First-principles data

We ran DFT-PBE on FeMn₂CSn [P4/mmm, No. 123] (pressure: 8 GPa) and found that its atomic volume is 11.3 Å3/atom.
We ran DFT-PBEsol on CsTlAs₂F₁₂ [P1̄, No. 2] (-1.2% isotropic strain within the (001) plane) and found that its atomic volume is 16.0 Å3/atom.
When chalcopyrite CuInSe₂ is calculated with DFT-PBEsol, the atomic volume is 24.1 Å3/atom. Measurements on it find a volume of 24.24 Å³/atom (diffraction).
When Pd [Fm-3m] is calculated with DFT-PBE, the atomic volume is 15.2 Å3/atom. In experiments on Pd (Fm-3m), the volume is 14.71 Å³/atom (diffraction).
We ran SevenNet-0 (machine-learned potential) on PrN [Fm3̄m, No. 225] (+1% isotropic strain within the (001) plane) and found that its atomic volume is 18.0 Å3/atom. Measurements on unstrained PrN (Fm-3m) find a volume of 16.73 Å³/atom (diffraction).
We ran DFT-PBEsol on fcc Cu and found that its atomic volume is 11.5 Å3/atom. As measured, Cu (Fm-3m) has a volume of 11.81 Å³/atom (diffraction).
When TiNi₂Zn [Pmmm, No. 47] is calculated with PET-OMat-S (machine-learned potential), the atomic volume is 12.8 Å3/atom.
When La₂YAl₃O₉ [P3̄m1, No. 164] (under uniaxial strain of +1.6% in the [112̄0] direction) is calculated with r2SCAN+D3(BJ)-ATM, the atomic volume is 10.6 Å3/atom.
We ran PET-OMat-S (machine-learned potential) on CdHgSe2 [R3m] and found that its atomic volume is 30.4 Å3/atom.
We ran DFT (LDA) on VPt3Se8 [P2/m] and found that its atomic volume is 20.0 Å3/atom.
We ran PBE+D3(BJ) on AuCuBr₂ [P4̄m2, No. 115] and found that its atomic volume is 23.1 Å3/atom.
When GaAl₂P₃ [Imm2, No. 44] is calculated with GFN1-xTB (tight binding), the atomic volume is 21.7 Å3/atom.